Simulation summary

When HfWN in P31m ((11-20) plane strained biaxially by +2.4%) is calculated with LDA, the volume is 13.4 Å³ per atom.
When Ge<sub>2</sub>Bi<sub>2</sub>STe<sub>4</sub> in Cm is calculated with SevenNet-l3i5 (machine-learned potential), the volume is 33.6 Å³ per atom.
When FeNiB2 in I-4m2 (+1.2% biaxial strain in the (100) plane) is calculated with PBE, the volume is 8.1 Å³ per atom.
We ran PBEsol on Pb<sub>3</sub>ZrTi<sub>2</sub>O<sub>9</sub> in Pmm2 and found that its volume is 13.3 Å³ per atom.
When Al<sub>2</sub>NP in R3m ((0001) plane strained biaxially by -3%) is calculated with MACE-MPA-0 (machine-learned potential), the volume is 14.5 Å³ per atom.
When wurtzite indium(III) phosphide in P6<sub>3</sub>mc is calculated with PBEsol, the volume is 25.3 Å³ per atom. Measurements on InP (F-43m) find a volume of 25.27 Å³/atom (diffraction).
When MgZnO<sub>2</sub> in R3m is calculated with LDA, the volume is 11.6 Å³ per atom.
When Cd<sub>3</sub>Se<sub>2</sub>Te in Cmc2<sub>1</sub> (uniaxial strain ε = -3.6% along [100]) is calculated with bond-order (force field), the volume is 29.1 Å³ per atom.
We ran SevenNet-l3i5 (machine-learned potential) on Zr<sub>2</sub>GeO<sub>6</sub> in Immm and found that its volume is 10.8 Å³ per atom.
We ran PBEsol on InAl3PAs3 in Pm (-0.8% uniaxial strain along [001]) and found that its volume is 23.3 Å³ per atom.
We ran r2SCAN on InGaNSb in Pmc21 (-2% uniaxial strain along [001]) and found that its volume is 21.1 Å³ per atom.
We ran LDA on thallium metal in P6<sub>3</sub>/mmc and found that its volume is 27.9 Å³ per atom. Experimentally, it has a volume of 28.57 Å³/atom (297 K, diffraction).
When rock-salt scandium mononitride in Fm-3m is calculated with RPBE, the volume is 11.7 Å³ per atom. Experimentally, it has a volume of 10.94 Å³/atom (diffraction).
When HfSi2O6 in C222 is calculated with PBE, the volume is 17.0 Å³ per atom.
We ran PET-MAD-S 1.6 (machine-learned potential) on OsRuAs<sub>4</sub> in P2/m (uniaxial strain ε = -0.75% along [001]) and found that its volume is 17.0 Å³ per atom.
When WNb<sub>3</sub>Si<sub>4</sub> in Pm is calculated with PET-MAD-S 1.6 (machine-learned potential) (remark: doubtful: it relaxed to a cell whose proportions differ from the given one's by over 8%), the volume is 14.9 Å³ per atom.